A nanosheet of ordered W0.5Mo0.5S2 in Pm, #6 (3L) was studied in revTPSS, where its theoretical direct gap E_g,dir equals 1.583 eV. Experimentally, bulk W0.5Mo0.5S2 (alloy, 2H, P63/mmc) has a smallest direct gap of 1.94 eV (80 K, reflectance spectroscopy). Within DFT (PBEsol), Hf3N8Si3 in R3, #146 is found to have a mean clamped-ion dielectric constant of 6.713, a long-wavelength refractive index n_∞ averaged over polarisation directions of 2.591 and a birefringence Δn (n_e − n_o) of -0.068. a (11-20)-oriented Mg2S3SeZn2 surface in P3m1, #156 (9.8 Å slab) was studied in WC, where its theoretical energy gap equals 2.66 eV. a (0 1 0)-oriented LiMg2Sn surface in Cm, #8 (5.0 Å slab) was studied in DFT (LDA), where its E_vac − E_F equals 3.63 eV. TiP-type zirconium monoarsenide was studied in MACE-MPA-0 (machine-learned potential), where its heat of formation equals -1.15 eV/atom. Within DFT (PBE), LaPt2Zn in P6_3/mmc, #194 is found to have a density of states within about 0.4 eV of the Fermi energy of 0.456 states/eV per atom. Within DFT (r2SCAN), AlMo2W in Imm2, #44 is found to have a density of states within about 0.4 eV of the Fermi energy of 0.650 states/eV per atom and a ΔH_mix relative to Mo3Al (Immm) and W3Al (Immm) of -7.525 meV/atom. ordered Hf0.75Zr0.25O2 in I-42m, #121 was studied in DFT (PBEsol), where its D_calc equals 9.543 g/cm^3, its mean nearest-neighbour distance equals 2.069 Å, its cell parameter a equals 5.048 Å, its lattice constant c equals 10.30 Å, its mean interatomic distance between hafnium and its 4 nearest neighbouring atoms equals 2.068 Å and its mean interatomic distance between zirconium and its 4 nearest neighbouring atoms equals 2.070 Å.